Simulation summary

r2SCAN+rVV10 run on Rb₃Tl₃PuBr₈ (rubidium thallium plutonium bromide) (R3̄m, No. 166) finished: magnetic moment at the Pu site = 5.51 Bohr magnetons
r2SCAN run on intermetallic LaMn₂Ni₃ (P6/mmm, No. 191) finished: magnetic moment at the La site = -0.14 Bohr magnetons, magnetic moment at the Mn site = 3.56 Bohr magnetons, magnetic moment at the Ni site = 0.61 Bohr magnetons [observed: ordered moment = 0.06 μB (powder, for Ni, 30 K, neutron diffraction); LaMn2Ni3 (alloy, P6/mmm): ordered moment = 2.45 μB (for Mn, 30 K, neutron powder diffraction)]
r2SCAN+rVV10 run on VSeS (R-3m) finished: magnetic moment at the V site = 1.11 Bohr magnetons, magnetic moment at the Se site = -0.15 Bohr magnetons, magnetic moment at the S site = -0.08 Bohr magnetons
r2SCAN+U+rVV10 run on TlCoMnCl₆ (thallium cobalt manganese chloride) (P1, No. 1) finished: magnetic moment at the Co site = -2.65 Bohr magnetons, magnetic moment at the Mn site = 3.86 Bohr magnetons
r2SCAN run on intermetallic Ti₂PtCuGa₂ (P6̄m2, No. 187) finished: magnetic moment at the Ti site = 0.63 Bohr magnetons, magnetic moment at the Pt site = 0.04 Bohr magnetons, magnetic moment at the Cu site = 0.05 Bohr magnetons
r2SCAN run on intermetallic Ti₂FeCu (Fm3̄m, No. 225) finished: magnetic moment at the Ti site = 0.70 Bohr magnetons, magnetic moment at the Fe site = -1.77 Bohr magnetons, magnetic moment at the Cu site = 0.11 Bohr magnetons
r2SCAN+U run on CaCmV₂O₆ (Pc, No. 7) finished: μCm = 6.39 Bohr magnetons
r2SCAN run on intermetallic Zr₂Cu₃Zn (P6₃/mmc, No. 194) finished: magnetic moment at the Zr site = 0.58 Bohr magnetons, magnetic moment at the Cu site = 0.06 Bohr magnetons
r2SCAN+rVV10 run on Rb2CeP2S7 (C2) finished: magnetic moment at the Ce site = 0.99 Bohr magnetons
r2SCAN run on LaMnCuSi₂ (lanthanum manganese copper silicide) (I4̄m2, No. 119) finished: magnetic moment at the La site = 0.06 Bohr magnetons, magnetic moment at the Mn site = 3.56 Bohr magnetons, magnetic moment at the Cu site = 0.05 Bohr magnetons, magnetic moment at the Si site = -0.05 Bohr magnetons
r2SCAN+U run on Ba₂CrPuO₆ (barium chromium plutonium oxide) (Fm3̄m, No. 225) finished: magnetic moment at the Cr site = 2.44 Bohr magnetons, magnetic moment at the Pu site = -2.64 Bohr magnetons
r2SCAN run on Y₂Sc₃PuS₆ (yttrium scandium plutonium sulfide) (C2/m, No. 12) finished: magnetic moment at the Pu site = 4.96 Bohr magnetons
r2SCAN run on V3Fe2Ru2 (R-3m) finished: magnetic moment at the Fe site = 2.67 Bohr magnetons, magnetic moment at the Ru site = 0.32 Bohr magnetons
r2SCAN run on intermetallic Mn₂NiPt₈ (C2/m, No. 12) finished: magnetic moment at the Ni site = 1.05 Bohr magnetons
r2SCAN+U+rVV10 run on Cs₂RbVBr₆ (cesium rubidium vanadium bromide) (Fm3̄m, No. 225) finished: magnetic moment at the V site = 1.83 Bohr magnetons
r2SCAN+rVV10 run on C₁₂H₁₄Cl₄CuF₂N₂ (P2₁/c, No. 14) finished: magnetic moment at the Cu site = 0.58 Bohr magnetons